Task: estimate the HSE06@PBE result for the (11-20) surface plane of GaAlO₃ (R-3) (4.9 Å film).
Answer: EA 4.32 eV

Q: What does HSE06@PBE give for an ultrathin sheet of InS (R3m) (2 layers)?
A: The theoretical E_g is 2.09 eV.
As measured, bulk InS (Pnnm) has a band gap of 1.9 eV (single crystal, 300 K, optical measurements).

Task: estimate the SCAN result for Sb incorporated on the Te sublattice (SbTe) in a sheet of MoTe₂ (12.5% Sb) (remark: doubtful: the moment doesn't fit the electron count, so bands are partly filled on this k-mesh).
Answer: net spin magnetization integrated over the cell 0.750 Bohr magnetons and largest local magnetic moment (spin contribution) 0.148 Bohr magnetons

Task: estimate the PET-OMat-S (machine-learned potential) result for the (11-20) surface plane of MnCoS₂ (R-3m) (6.8 Å film).
Answer: specific surface energy 0.66 J m⁻²

Q: What does DFT-HSE06 give for the (110) surface plane of chalcopyrite BeSiN₂ (7.2 Å film)?
A: The theoretical E_g is 3.61 eV.

Q: What does DFT-PBEsol give for Cd incorporated on the Ga sublattice (CdGa) (site 1 of 2) in ScInGa₂O₆ (R3) (1 in 8)?
A: The lattice parameter a is 5.242 Å, the cell length c is 14.08 Å, the average bond length at the dopant site (6 nearest neighbors) is 2.214 Å and the relative change in volume per atom is 2.236 %.

Q: What does r²SCAN+D3(BJ) give for neutral H in an interstitial position (Hᵢ) in BiTeI (P3m1) (27-atom cell, from the pure elements) (remark: doubtful)?
A: The E_f is 1.20 eV.

Q: What does SevenNet-0 (machine-learned potential) give for Cu₂InAlO₄ (C2/m)?
A: The frequency of the lowest Γ-point optical mode (negative values denote imaginary frequencies) is 99.43 cm^-1.

Q: What does DFT-HSE06 give for an ultrathin sheet of ScVAs₂Br₂ (Pm) (1 layer)?
A: The theoretical E_g is 1.35 eV.

Task: estimate the DFT-PBE result for the (11-20) surface plane of delta-WN (P-6m2) (10.0 Å film).
Answer: electronic density of states near the Fermi level (within about 0.2 eV) 0.474 states/eV per atom

Q: What does DFT-HSE06 give for Ba substituting for K in KPd2O3 (R-3m) (1 in 8) (remark: doubtful)?
A: The theoretical largest energy gap near the Fermi level is 1.135 eV.

Task: estimate the GLLB-SC result for the (100) surface plane of Ga₂AlSb₃ (I-4m2) (8.8 Å film).
Answer: theoretical E_g 1.21 eV

Task: estimate the SevenNet-l3i5+D3(BJ) (machine-learned potential) result for a neutral Zn vacancy in ZnAl2Se4 (I-4) (35-atom cell, from the pure elements).
Answer: E_f 2.58 eV

Q: What does DFT-PBEsol give for cubic perovskite BaZrO₃?
A: The mean atomic volume is 14.6 Å3/atom.
When it is measured, the volume is 14.73 Å³/atom (diffraction).

Q: What does HSE06@PBE give for the (100) surface of Al3B2P5 (Imm2) (5.4 Å film)?
A: The ionization potential is 5.78 eV.

Task: estimate the HSE06@PBE result for an ultrathin sheet of HfSSe (C2/m) (3 layers).
Answer: ionization potential 6.14 eV